MACE-MPA-0 (machine-learned potential) gives orthorhombic ReCrO4 (No. 71) (remark: without LO-TO splitting) a highest optical phonon frequency at Γ of 817 cm^-1.

DFT (LDA) predicts that CoPt (Pmma) (remark: doubtful: it includes the strain energy of another functional's geometry) has a formation energy per atom of -0.05 eV per atom. In experiments on CoPt (P4/mmm), the formation enthalpy is -25 kJ/mol (thermochemical compilation).

PET-OMAD-S (machine-learned potential) predicts that Na2ZrMoO6 (R3) has a bulk modulus B of 113 GPa.

DFT (LDA) predicts that trigonal zirconium(IV) selenide (ZrSe2) (No. 164) (-4.5% uniaxial strain along [11-20]) (remark: without LO-TO splitting) has a highest optical phonon frequency at Γ of 260 cm^-1.

DFT-PBE predicts that hexagonal MoSiC2 (No. 186) (-1% biaxial strain in the (0001) plane) has a volume per atom of 11.6 Å³/atom.

PBE0 predicts that B4 magnesium monoxide has a calculated energy band gap of 5.72 eV. In experiments on MgO (rock-salt, Fm-3m), the band gap is 7.8 eV (approximate).

SevenNet-0 (machine-learned potential) gives rhombohedral Ti5Nb2C3N4 (No. 160) a volume per atom of 10.2 Å³/atom.

DFT-PBE predicts that HfWSe8 (P422) has a formation energy per atom of -0.47 eV per atom.

SevenNet-l3i5 (machine-learned potential) gives rhombohedral PtMgO2 (No. 166) a Voigt–Reuss–Hill shear modulus of 47.59 GPa, a Young's modulus (Voigt–Reuss–Hill average) of 127.9 GPa, an elastic stiffness c11 of 143.7 GPa, an elastic stiffness c12 of 73.71 GPa, an elastic stiffness c13 of 112.6 GPa and an elastic stiffness c33 of 592.5 GPa.

WC predicts that rhombohedral cobalt monoaluminide (CoAl) (No. 166) has a total magnetic moment per atom of 0.33 Bohr magnetons per atom.

DFT-PBE gives orthorhombic Ta8N5 (No. 65) a ρ of 15.29 g/cm3, a mean NN distance of 2.178 angstrom, a length of lattice vector a of 6.130 angstrom, a unit-cell parameter b of 8.778 angstrom, a c lattice constant of 6.124 angstrom and a d_avg (Ta site to first-shell neighbours) of 2.184 angstrom.

SevenNet-l3i5 (machine-learned potential) predicts that rhombohedral Hf3ZrN4 (No. 166) (+1% biaxial strain in the (10-10) plane) has a volume per atom of 12.0 Å³/atom.

DFT-PBEsol gives hexagonal Sc2GaAlO6 (No. 187) (+1.6% uniaxial strain along [0001]) a mean lateral strain ε_lat of -0.457 %.

DFT-PBEsol predicts that Ni3C (Pnma) has a density of states within about 0.4 eV of the Fermi energy of 0.674 states/eV per atom.

GFN1-xTB (tight binding) predicts that trigonal WMoS3Se (No. 156) (+3% uniaxial strain along [1-100], other dimensions held) has a calculated energy band gap of 0.36 eV.

SevenNet-0 (machine-learned potential) gives trigonal RuZr3Ni2Si3 (No. 156) a Voigt–Reuss–Hill shear modulus of 24.15 GPa, a Young's modulus (Voigt–Reuss–Hill average) of 68.43 GPa, an elastic stiffness c11 of 160.0 GPa, an elastic stiffness c12 of 117.9 GPa, an elastic stiffness c13 of 129.9 GPa and an elastic stiffness c33 of 157.3 GPa.

DFT-PBEsol predicts that InAlO3 (Pm-3m) has a formation energy per atom of -1.95 eV per atom.

PET-OMat-S (machine-learned potential) predicts that tetragonal Sr2Fe2OS2F2 (No. 139) (+1% uniaxial strain along [100]) has a total energy per atom referenced to zero strain of 0.587 meV/atom and a uniaxial stress σ (positive in tension) of 1.093 GPa.

DFT-PBE gives monoclinic Ti3NiSi4 (No. 6) (+1.5% uniaxial strain along [001]) a volume per atom of 14.3 Å³/atom.

DFT-PBEsol gives orthorhombic PbCdTe2 (No. 31) (remark: doubtful: it includes the strain energy of another functional's geometry) a formation energy per atom of -0.26 eV per atom.

DFT-PBEsol gives orthorhombic DyLaNi2C4 (No. 38) a total magnetic moment per atom of 0.59 Bohr magnetons per atom.

PBE+D3 gives orthorhombic In3SbBi2 (No. 25) (remark: doubtful) a density of states within about 0.4 eV of the Fermi energy of 0.273 states/eV per atom.

DFT-PBE predicts that monoclinic Sn2Si2Ge3C (No. 8) (-1.5% biaxial strain in the (100) plane) has a longest C bond length in the first coordination shell of 2.311 angstrom and a strain along the (100) plane normal of 0.684 %.

DFT-PBEsol gives a nanosheet of silver monobromide (AgBr) an ionization potential of 6.34 eV.